Compound & Space group & Case & Theory & Remark & Result & expt. \\
\hline
SiZrGe$_{2}$O$_{8}$ & P$\bar{4}$2m & - & r2SCAN & - & V/N 10 Å^3/atom & - \\
CdSe & P6$_{3}$/mmc & starting model isostructural with NiAs & rev-vdW-DF2 & - & bulk modulus B$_{0}$ 65 GPa & CdSe (wurtzite, P63mc): bulk modulus = 53 GPa \\
NbAg$_{2}$ & P6/mmm & under +3.38% shear between [0001] and [1$\bar{1}$00] & PBEsol & - & calculated band gap E$_{g}$ 0.0 eV & - \\
BaSrScFeO6 & F-43m & on the lattice of BaSrScTiO6 & r2SCAN & - & bulk modulus B$_{0}$ 116 GPa & - \\
Na$_{2}$TiN$_{2}$ & P$\bar{3}$m1 & - & r2SCAN & - & volumetric mass density 2.703 g cm⁻³; average distance from each atom to its closest neighbor 2.190 Å; a 3.118 Å; lattice constant c 8.890 Å; average distance from the Na site to its 3 nearest neighbors 2.334 Å & - \\
ScNiZnAl & F$\bar{4}$3m & - & PBEsol & - & enthalpy of formation -0.5 eV per atom & - \\
Ge2BiSbSe6 & Cm & - & HSE06 & - & calculated band gap E$_{g}$ 0.0 eV & - \\
Cr$_{5}$Fe$_{3}$ & Cmmm & - & PBEsol & doubtful & V/N 11 Å^3/atom & - \\